PET-MAD-S 1.6 (machine-learned potential) run on monoclinic lithium metavanadate (#15), -3% [001] uniaxial strain finished: energy difference ΔE with respect to the unstrained lattice = 2.653 meV per atom, longitudinal stress in uniaxial tension (+) or compression (−) = -2.405 GPa
r²SCAN run on Ag2BiO3 (#7), +2.25% shear deformation between [100] and [010] finished: hole effective mass mh* harmonically averaged over directions = 1.215 m_0, energy difference ΔE with respect to the unstrained lattice = 0.478 meV per atom, shearing stress (τ) = 0.441 GPa
PBEsol run on ZrNbN2 (#227) finished: D(E) averaged from about 0.4 eV below to about 0.4 eV above EF = 0.354 states/eV per atom
PBE run on InCo2Sb (#187) finished: c-axis unscreened plasma energy = 3.894 eV, direction-averaged ρλ = 9.744 10⁻¹⁶ Ω m², in-plane ρλ product = 8.451 10⁻¹⁶ Ω m², c-axis resistivity–mean free path product = 14.04 10⁻¹⁶ Ω m²
r²SCAN run on Ga5AlN6 (#146), ε_biax = -2.4% in the (0001) plane, all other strains zero finished: avg. NN distance rNN = 1.891 angstrom, minimum distance from Al to its nearest neighbors = 1.857 angstrom, distance from Al to its farthest first-shell neighbor = 1.878 angstrom
PBEsol run on InSb (R-3m) (remark: doubtful: the k-mesh, or the interpolation on it, may be too coarse) finished: cell volume per atom = 26.2 Å³/atom; vs observed: InSb (F-43m): volume 33.98 Å³/atom (diffraction)
r²SCAN run on cubic Laves phase ZrMo2, +1.6% (001) biaxial strain finished: lowest zone-centre optic mode frequency (negative when imaginary) = 163.9 1/cm
PBEsol run on WReS2Te2 (P-6m2) finished: D(E) averaged from about 0.2 eV below to about 0.2 eV above EF = 0.352 states/eV per atom
WC run on GdRu3 (#221) finished: D(E) averaged from about 0.2 eV below to about 0.2 eV above EF = 1.288 states/eV per atom, average vF = 4.044 10⁵ m/s, spin polarization near the Fermi level = 26.54 %, maximum local spin moment = 6.852 μ_B
revPBE run on TaNb (Cmmm) finished: polycrystalline shear wave velocity = 2.010 km s⁻¹, elastic-constant Debye temperature TD = 255.3 K; vs observed: Nb0.5Ta0.5 (alloy, Im-3m): Debye temperature 261 K
PBE run on ordered Sn0.25Ge0.375Si0.375 (#160) finished: D(E) averaged from about 0.2 eV below to about 0.2 eV above EF = 0.054 states/eV per atom
HSE06@PBE run on silica (SiO2) (#33), -1.5% [001] uniaxial strain finished: calculated VBM–CBM gap = 7.45 eV; vs observed: unstrained SiO2 (amorphous, fused silica): band gap 9.0 eV (298 K)
PBEsol run on NaTa3O8 (#59) finished: static dielectric constant = 12.8
PBE run on NiPt (#156) finished: total magnetic moment per atom = 0.49 Bohr magnetons per atom; vs observed: Ni0.5Pt0.5 (alloy, Fm-3m): saturation moment per atom 0.22 μB (average moment per atom)
RPBE run on MgCo6Ge6 (#191) finished: calculated VBM–CBM gap = 0.00 eV
PBE run on MgZn2O3 (#156), +1.5% (0001) biaxial strain finished: calculated VBM–CBM gap = 1.17 eV; vs observed: MgZn2O3 (alloy, P63mc): band gap 3.99 eV (film, optical transmission)
SevenNet-l3i5 (machine-learned potential) run on ordered Mg0.5Cd0.25Zn0.25O (#123) finished: lowest zone-centre optic mode frequency (negative when imaginary) = 99.00 1/cm
LDA run on CoAl2 (#65), 15 GPa finished: cell volume per atom = 11.3 Å³/atom
rev-vdW-DF2 run on AsGaSe2Te (#8) finished: ⟨d⟩ from the As site to its 6 NNs = 2.804 angstrom
r2SCAN+D4 run on ordered Ga0.5Al0.5Sb (#8) finished: hole effective mass mh* harmonically averaged over directions = 0.177 m_0
PET-MAD-S 1.6 (machine-learned potential) run on VNb2CN2 (C2) finished: Voigt–Reuss–Hill shear modulus = 197.7 GPa, E_Hill = 478.1 GPa, polycrystalline Poisson's ratio ν (Hill average) = 0.209, longitudinal acoustic velocity (polycrystalline average) = 8.543 km s⁻¹, polycrystalline shear wave velocity = 5.181 km s⁻¹, elastic-constant Debye temperature TD = 780.9 K
WC run on ZrNbSi2 (#47), 5 GPa finished: D(E) averaged from about 0.2 eV below to about 0.2 eV above EF = 0.554 states/eV per atom
PBEsol run on rhombohedral lithium niobate (#161) finished: hole effective mass mh* harmonically averaged over directions = 1.858 m_0
r²SCAN run on ordered Ta0.5Nb0.5WMo (#38) finished: D(E) averaged from about 0.2 eV below to about 0.2 eV above EF = 0.453 states/eV per atom